| compound | symmetry | system | expt. | theory | remark | theoretical band-gap energy [eV] |
|---|---|---|---|---|---|---|
| Li2TaNbO6 | Amm2 | - | - | HSE06 | - | 4.87 |
| double perovskite Cs2AgInBr6 | Fm-3m | at 6 GPa | Cs2AgInBr6 (Fm-3m) at ambient pressure: optical gap = 2.36 eV (powder, diffuse reflectance) | PBE0 | - | 1.80 |
| Cd2AgCCl | #74 | ordered variant in Cm | - | r²SCAN | - | 1.39 |
| VCsBr3 | #194 | +4.5% equibiaxial strain in (10-10), other strain components zero | - | HSE06+D3(BJ) | not the ground state | 3.49 |
| cubic SrHfO3 | Pm-3m | - | band gap = 6.1 eV (cubic perovskite) | HSE06@PBE | - | 5.52 |
| ordered Cd0.5Zn0.5Te | #122 | - | - | r²SCAN | - | 1.42 |
| AsAlO3 | #160 | at 4.5 GPa | - | HSE06@PBE | - | 5.35 |
| RbCdGeAs2 | P-1 | - | - | HSE06@PBE | - | 1.21 |
| K10N3Br | P-6m2 | - | - | PW91 | - | 0.00 |
| Ti2CCl2 | #164 | - | - | HSEsol | - | 0.00 |
| HfW2CN2 | P3m1 | - | - | LDA | - | 0.00 |
| Ti2PbSrO6 | #44 | uniaxial ε_[001] = +3%, ε_⊥ = 0 | Pb0.5Sr0.5TiO3 (alloy): optical gap = 3.55 eV (film) | HSE06 | - | 3.70 |
| ReMo2HfS8 | #156 | - | - | PBE | - | 0.00 |
| GaAl2N3 | #156 | - | GaAl2N3 (alloy, P63mc): band gap = 4.87 eV (film, optical transmittance and reflectance) | PBEsol | - | 2.91 |
| ordered InSe0.5S0.5 | #187 | +2% equibiaxial strain in (0001) | - | PBE0@PBE | - | 1.53 |
| tungsten mononitride | #186 | - | - | HSE06+SOC | - | 0.00 |
| TaHfSe2Te2 | - | two-dimensional crystal, uniaxially strained by +1% along a shortest lattice vector | - | PBE | - | 0.00 |
| ordered Cs2Sn0.5Ge0.5Br6 | #166 | under +2.25% shear between [1-100] and [0001] | - | HSE06@PBE | - | 2.01 |
| CuAlBr4 | Cmmm | - | CuAlBr4 (P-42c): optical gap = 4.39 eV (powder, diffuse reflectance onset) | HSE06 | - | 1.80 |
| ordered Li2CdSn0.5Ge0.5S4 | #6 | at 2 GPa | - | PBE | - | 2.28 |
| Ta2Pt3Se8 | #55 | -3% equibiaxial strain in (001), other strain components zero | - | PBE0@PBE | - | 1.79 |
| Cu2Ca3O4Cl2 | #139 | [001] axis strained uniaxially by -2.4% | unstrained Cu2Ca3O4Cl2 (I4/mmm): band gap = 1.4 eV (single crystal, 77 K, scanning tunnelling spectroscopy) | r²SCAN | - | 0.00 |
| WNb6C2N5 | #156 | - | - | PW91 | - | 0.00 |
| Ga4Se3S | P3m1 | -3% biaxial strain in the (0001) plane | - | r²SCAN+rVV10 | - | 1.76 |